DFT results

hexagonal Sc2Co3Ge (P6_3/mmc, #194), (11-22) surface; r²SCAN; work function 3.85 eV
Li3Zr12O8N8 (R-3m); r²SCAN; volume 11.9 Å³/atom
rhombohedral TlYS2 (R-3m, #166), (0001) surface; HSE06, as a correction to r²SCAN+rVV10; electron affinity by HSE06 2.10 eV
orthorhombic Gd2O3 (gadolinium oxide) (Cmce, #64); r²SCAN; shear modulus 33 GPa; Young's modulus 92 GPa [experimental value: Gd2O3 (C2/m): Young's modulus = 150.3 GPa (polycrystal, room-temperature moduli extrapolated linearly to zero porosity); Gd2O3 (monoclinic, C2/m): shear modulus = 58 GPa (polycrystal, 293 K, zero porosity, read from graph)]